Computed values

Crystal  Space group  System  Theory  Remark  Result  experimental value
rhombohedral Ba₄ZrTa₃O₁₂  R3̄m  -  BEEF-vdW  -  D(E) averaged from about 0.4 eV below to about 0.4 eV above E_F 0.178 states/eV per atom  -
K2ZrTaO6  Fm-3m  neutral K vacancy, 30-atom cell  MVS  -  D(E) averaged from about 0.4 eV below to about 0.4 eV above E_F 0.560 states/eV per atom  -
trigonal ScTiIr  P31m  Hf atom occupying a Ti lattice site (Hf_Ti), 1 in every 9 substituted  BEEF-vdW  -  D(E) averaged from about 0.4 eV below to about 0.4 eV above E_F 1.070 states/eV per atom  -
tetragonal Hg₂Mg₂S₃Te  P4mm  -  PBEsol  -  D(E) averaged from about 0.4 eV below to about 0.4 eV above E_F 0.163 states/eV per atom  -
hexagonal MoIr₃  P6₃/mmc  Y atom occupying an Ir lattice site (Y_Ir), 1 in every 18 substituted  rVV10  -  D(E) averaged from about 0.4 eV below to about 0.4 eV above E_F 0.733 states/eV per atom  -
orthorhombic Ba₃LaTe₄  Cmmm  -  HSE06  -  D(E) averaged from about 0.4 eV below to about 0.4 eV above E_F 0.292 states/eV per atom  -
tetragonal MgCu₂SnTe₄  P4̄2m  -  rMS-RPBEl  doubtful: the average over energy may be far from the value at the Fermi level itself, and can even change the other way  D(E) averaged from about 0.4 eV below to about 0.4 eV above E_F 0.228 states/eV per atom  -
orthorhombic YCu₄Ga  Cmmm  neutral Ga-on-Cu antisite defect (Ga_Cu) (8-fold site), 36 atoms per supercell  r²SCAN  -  D(E) averaged from about 0.4 eV below to about 0.4 eV above E_F 0.447 states/eV per atom  -
tetragonal La₂MnZnN  P4/mmm  -  OFR2  -  D(E) averaged from about 0.4 eV below to about 0.4 eV above E_F 0.643 states/eV per atom; highest spin moment of any atom 3.098 μB  -
orthorhombic YNiAl₃  Pnma  -  PBEsol  -  D(E) averaged from about 0.4 eV below to about 0.4 eV above E_F 0.449 states/eV per atom  -
Co2FeAl  Fm-3m  -  TASK  -  D(E) averaged from about 0.4 eV below to about 0.4 eV above E_F 0.436 states/eV per atom; near-E_F spin polarization -22.12 %; highest spin moment of any atom 3.069 μB  CoFe0.5Al0.5 (Pm-3m): ordered moment = 2.68 μB (film, 10 nm, for Fe, 300 K, XMCD sum rules)
beta-ZrSi  Cmcm  -  rev-vdW-DF2  -  D(E) averaged from about 0.4 eV below to about 0.4 eV above E_F 0.338 states/eV per atom  -
Co5NiSe8  I-4m2  neutral Ni-on-Se antisite (next to 4 Co), 28-atom cell  N12  -  D(E) averaged from about 0.4 eV below to about 0.4 eV above E_F 0.773 states/eV per atom; near-E_F spin polarization -11.78 %; net spin magnetisation per cell 2.898 μB; highest spin moment of any atom 1.359 μB  -
tetragonal In₉GaSn₂  P4/mmm  neutral Ga self-interstitial (Gaᵢ), 24 atoms per supercell  vdW-DF-cx  doubtful: a label or description may not fit the structure that was computed  D(E) averaged from about 0.4 eV below to about 0.4 eV above E_F 0.447 states/eV per atom  -
monoclinic Ga₆N₅Sb  Pm  neutral interstitial Cu (Cuᵢ), 24 atoms per supercell  HSE06  -  D(E) averaged from about 0.4 eV below to about 0.4 eV above E_F 0.050 states/eV per atom  -
La2Au3ZnGa4  P-4m2  Ge substituting for Ga (site 1 of 3), 1 in 16  SOGGA  -  D(E) averaged from about 0.4 eV below to about 0.4 eV above E_F 0.460 states/eV per atom  -
LaGa  C2/c  Pb substituting for Ga, 1 in 14  r²SCAN  -  D(E) averaged from about 0.4 eV below to about 0.4 eV above E_F 0.870 states/eV per atom  -
cubic Sc₄O  Pm3̄m  neutral O self-interstitial (Oᵢ), 35 atoms per supercell  r²SCAN  -  D(E) averaged from about 0.4 eV below to about 0.4 eV above E_F 1.265 states/eV per atom  -
Cu3SbS4  P-43m  -  sX-LDA  -  D(E) averaged from about 0.4 eV below to about 0.4 eV above E_F 0.137 states/eV per atom  -
trigonal FeNi₂  P3̄m1  -  r²SCAN+rVV10  -  D(E) averaged from about 0.4 eV below to about 0.4 eV above E_F 0.842 states/eV per atom; near-E_F spin polarization -67.06 %; highest spin moment of any atom 2.915 μB  -
Ba5Ca  P4/mmm  -  TM  -  D(E) averaged from about 0.4 eV below to about 0.4 eV above E_F 1.569 states/eV per atom  -
cubic In₇Te  Fm3̄m  neutral In-on-Te antisite defect (In_Te), 32 atoms per supercell  HSE06  -  D(E) averaged from about 0.4 eV below to about 0.4 eV above E_F 0.390 states/eV per atom  -
rhombohedral Mg₃ZrCu₄  R3̄m  Ti atom occupying a Zr lattice site (Ti_Zr), 1 in every 4 substituted  r²SCAN+SOC  -  D(E) averaged from about 0.4 eV below to about 0.4 eV above E_F 0.428 states/eV per atom  -
triclinic Hf₂Nb₂C₃  P1̄  neutral C vacancy (V_C) (next to 3 Hf and 3 Nb), 35 atoms per supercell  r²SCAN  -  D(E) averaged from about 0.4 eV below to about 0.4 eV above E_F 0.356 states/eV per atom  -